As measured, DyAs (Fm-3m) has a volume of 24.14 Å³/atom (diffraction). DFT (r2SCAN) gives B1 DyAs a cell volume per atom of 24.4 Å³/atom.